According to DFT-r2SCAN, tetragonal BaTaO₃ [P4/mmm, No. 123] has a ρ of 8.879 g cm⁻³, a mean nearest-neighbour distance of 2.215 Å, a lattice constant a of 4.094 Å, a lattice parameter c of 4.087 Å and an average Ba-site bond length (12 nearest neighbors) of 2.893 Å.

At the DFT-r2SCAN level, cubic CuAgZn₂ [Fm3̄m, No. 225] shows a ρ of 8.937 g cm⁻³, a mean nearest-neighbour distance of 2.632 Å, a lattice constant a of 6.078 Å and an average Cu-site bond length (8 nearest neighbors) of 2.632 Å.

According to r2SCAN+D3(BJ), monoclinic As₄SeS₃Cl₄ [Cm, No. 8] has a ρ of 3.451 g cm⁻³, a mean nearest-neighbour distance of 2.361 Å, a lattice constant a of 12.08 Å, a lattice parameter b of 7.478 Å, a lattice parameter c of 8.890 Å and a conventional unit cell angle β of 132.3 degrees.

According to DFT-r2SCAN, orthorhombic Y₂S₂Se [Immm, No. 71] has a ρ of 3.852 g cm⁻³, a mean nearest-neighbour distance of 2.754 Å, a lattice constant a of 4.036 Å, a lattice parameter b of 5.380 Å, a lattice parameter c of 12.74 Å and an average Y-site bond length (6 nearest neighbors) of 2.775 Å.

At the DFT-r2SCAN level, tetragonal AlSb [P4₂/mnm, No. 136] shows a ρ of 3.974 g cm⁻³, a mean nearest-neighbour distance of 2.663 Å, a lattice constant a of 7.529 Å, a lattice parameter c of 4.386 Å and an average Sb-site bond length (4 nearest neighbors) of 2.680 Å. In experiments on AlSb (cubic, F-43m), the density is 4.26 g/cm³ (298 K).

At the DFT-r2SCAN level, tetragonal TiAlCu₂ [P4/nmm, No. 129] shows a ρ of 6.180 g cm⁻³, a mean nearest-neighbour distance of 2.536 Å, a lattice constant a of 2.908 Å, a lattice parameter c of 12.83 Å and an average Al-site bond length (10 nearest neighbors) of 2.704 Å.

According to DFT-r2SCAN, tetragonal ZrTiTa₂Nb₄Ge₄ [I4mm, No. 107] has a ρ of 9.246 g cm⁻³, a mean nearest-neighbour distance of 2.667 Å, a lattice constant a of 5.331 Å, a lattice parameter c of 14.70 Å, a mean interatomic distance between titanium and its 5 nearest neighbouring atoms of 2.724 Å and a mean interatomic distance between zirconium and its 5 nearest neighbouring atoms of 2.736 Å.

According to DFT-r2SCAN, tetragonal LiBO₂ [I4̄2d, No. 122] has a ρ of 2.897 g cm⁻³, a mean nearest-neighbour distance of 1.599 Å, a lattice constant a of 4.177 Å, a lattice parameter c of 6.536 Å and a mean interatomic distance between lithium and its 26 nearest neighbouring atoms of 2.714 Å. Experiment gives it a = 4.196, c = 6.511 Å (X-ray diffraction). Experiment gives LiBO2 (P21/c) a density of 2.18 g/cm³.

According to DFT-r2SCAN, rhombohedral Zn₆PbS₆Se [R3m, No. 160] has a ρ of 4.758 g cm⁻³, a mean nearest-neighbour distance of 2.380 Å, a lattice constant a of 3.875 Å, a lattice parameter c of 70.11 Å and an average Pb-site bond length (4 nearest neighbors) of 2.840 Å.

According to DFT-r2SCAN, tetragonal Co₂AuSi₂ [P4/mbm, No. 127] has a ρ of 10.22 g cm⁻³, a mean nearest-neighbour distance of 2.397 Å, a lattice constant a of 6.738 Å, a lattice parameter c of 2.655 Å and an average Au-site bond length (14 nearest neighbors) of 2.781 Å.

At the DFT-r2SCAN level, orthorhombic La₃YCo₄ [Imm2, No. 44] shows a ρ of 6.795 g cm⁻³, a mean nearest-neighbour distance of 2.605 Å, a lattice constant a of 4.782 Å, a lattice parameter b of 9.206 Å, a lattice parameter c of 8.232 Å and a mean interatomic distance between lanthanum and its 6 nearest neighbouring atoms of 2.997 Å.

According to DFT-r2SCAN, rhombohedral AuCNS [R3m, No. 160] has a ρ of 4.992 g cm⁻³, a mean nearest-neighbour distance of 1.515 Å, a lattice constant a of 4.079 Å, a lattice parameter c of 17.66 Å and a mean first-shell distance at the Au site of 2.080 Å.

According to DFT-r2SCAN, NaSr2AgCl6 [R3] has a ρ of 3.042 g cm⁻³, a mean nearest-neighbour distance of 2.757 Å, a lattice constant a of 7.147 Å, a lattice parameter c of 19.20 Å and an average Ag-site bond length (6 nearest neighbors) of 2.802 Å.

According to DFT-PBEsol, tetragonal Zr₂VIn [P4/mmm, No. 123] has a ρ of 7.392 g cm⁻³, a mean nearest-neighbour distance of 2.891 Å, a lattice constant a of 3.397 Å, a lattice parameter c of 6.778 Å and an average V-site bond length (8 nearest neighbors) of 2.839 Å.

According to DFT-r2SCAN, tetragonal MgO [P4₂/mnm, No. 136] has a ρ of 2.722 g cm⁻³, a mean nearest-neighbour distance of 1.948 Å, a lattice constant a of 5.490 Å, a lattice parameter c of 3.263 Å and an average Mg-site bond length (4 nearest neighbors) of 1.970 Å. In experiments on MgO (Fm-3m), the density is 3.5 g/cm³ (theoretical density).

According to DFT-r2SCAN, NbP2 [Immm] has a ρ of 5.254 g cm⁻³, a mean nearest-neighbour distance of 2.450 Å, a lattice constant a of 3.369 Å, a lattice parameter b of 4.745 Å, a lattice parameter c of 12.25 Å and an average Nb-site bond length (8 nearest neighbors) of 2.602 Å. In experiments on NbP2 (C2/m), the density is 5.392 g/cm³ (X-ray).

At the DFT-r2SCAN level, orthorhombic Zr₄NiCu [Cmmm, No. 65] shows a ρ of 7.137 g cm⁻³, a mean nearest-neighbour distance of 2.819 Å, a lattice constant a of 4.540 Å, a lattice parameter b of 11.02 Å, a lattice parameter c of 4.530 Å and an average Ni-site bond length (8 nearest neighbors) of 2.821 Å.

According to DFT-r2SCAN, trigonal KIrS₂ [P3̄m1, No. 164] has a ρ of 6.032 g cm⁻³, a mean nearest-neighbour distance of 2.597 Å, a lattice constant a of 3.684 Å, a lattice parameter c of 6.922 Å and an average S-site bond length (3 nearest neighbors) of 2.413 Å.

At the DFT-r2SCAN level, tetragonal YRhBC [P4/nmm, No. 129] shows a ρ of 6.734 g cm⁻³, a mean nearest-neighbour distance of 1.903 Å, a lattice constant a of 3.695 Å, a lattice parameter c of 7.751 Å and an average Rh-site bond length (4 nearest neighbors) of 2.222 Å.

According to DFT-PBEsol, hexagonal TaAlB₄ [P6/mmm, No. 191] has a ρ of 7.923 g cm⁻³, a mean nearest-neighbour distance of 1.959 Å, a lattice constant a of 2.991 Å, a lattice parameter c of 6.796 Å and an average Ta-site bond length (12 nearest neighbors) of 2.462 Å.

At the DFT-HSE06 level, orthorhombic Zn₂ScNO₂ [Cmc2₁, No. 36] shows a ρ of 4.895 g cm⁻³, a mean nearest-neighbour distance of 1.987 Å, a lattice constant a of 10.25 Å, a lattice parameter b of 5.753 Å, a lattice parameter c of 5.104 Å and an average Sc-site bond length (4 nearest neighbors) of 2.052 Å.

According to DFT-r2SCAN, RbTaF3 [Pm-3m] (-1.5% biaxial strain in the (001) plane) has a ρ of 6.801 g cm⁻³, a mean nearest-neighbour distance of 2.312 Å, a shortest bond length from F to its first coordination sphere of 2.122 Å, a longest F bond length in the first coordination shell of 2.192 Å and a (001) out-of-plane strain of 1.752 %.

At the DFT-r2SCAN level, tetragonal Rh₂NiIn₄ [I4/mmm, No. 139] shows a ρ of 9.506 g cm⁻³, a mean nearest-neighbour distance of 2.738 Å, a lattice constant a of 6.346 Å, a lattice parameter c of 6.279 Å and an average In-site bond length (6 nearest neighbors) of 2.738 Å.

According to DFT-r2SCAN, hexagonal YZrCu₂In₂ [P6̄m2, No. 187] has a ρ of 7.281 g cm⁻³, a mean nearest-neighbour distance of 2.729 Å, a lattice constant a of 4.464 Å, a lattice parameter c of 7.096 Å and an average In-site bond length (3 nearest neighbors) of 2.620 Å.